{"formula": "cubic GaCuCa2", "sg": "Fm-3m, #225", "xc": "r2SCAN", "intrinsic resistivity at 300 K [μΩ cm]": 25.0}
{"formula": "Ta2HfAsP2", "sg": "Amm2", "case": "on the lattice of Ta2NbAsP2", "xc": "PBEsol", "intrinsic resistivity at 300 K [μΩ cm]": 51.1}
{"formula": "tetragonal Y4N3", "sg": "I4/mmm, #139", "xc": "PBEsol", "intrinsic resistivity at 300 K [μΩ cm]": 23.6}
{"formula": "hexagonal ZnTi3C", "sg": "P63/mmc, #194", "xc": "PBEsol", "intrinsic resistivity at 300 K [μΩ cm]": 65.6}
{"formula": "tetragonal Ru2Sc3Mg", "sg": "P4/mmm, #123", "xc": "r2SCAN", "intrinsic resistivity at 300 K [μΩ cm]": 12.2}
{"formula": "tetragonal Al4ZnIr5", "sg": "P4/mmm, #123", "xc": "r2SCAN", "intrinsic resistivity at 300 K [μΩ cm]": 2.6}
{"formula": "cubic Al3Cu", "sg": "Pm-3m, #221", "xc": "r2SCAN", "intrinsic resistivity at 300 K [μΩ cm]": 4.5}
{"formula": "orthorhombic HfGe", "sg": "Cmcm, #63", "xc": "r2SCAN", "intrinsic resistivity at 300 K [μΩ cm]": 27.2, "experiment": "HfGe (Pnma): resistivity = 160 μΩ cm (polycrystal, 293 K, four-probe)"}
{"formula": "LuNi2B2C", "sg": "I4/mmm", "xc": "PBEsol", "intrinsic resistivity at 300 K [μΩ cm]": 39.1, "experiment": "resistivity = 47 μΩ cm (single crystal, 300 K)"}
{"formula": "tetragonal ZrMg", "sg": "P4/nmm, #129", "xc": "r2SCAN", "intrinsic resistivity at 300 K [μΩ cm]": 19.5}
{"formula": "LaPtSi2", "sg": "R-3m", "xc": "PBEsol", "intrinsic resistivity at 300 K [μΩ cm]": 22.2}
{"formula": "rhombohedral AgAuMgSr", "sg": "R3m, #160", "xc": "PBEsol", "intrinsic resistivity at 300 K [μΩ cm]": 9.7}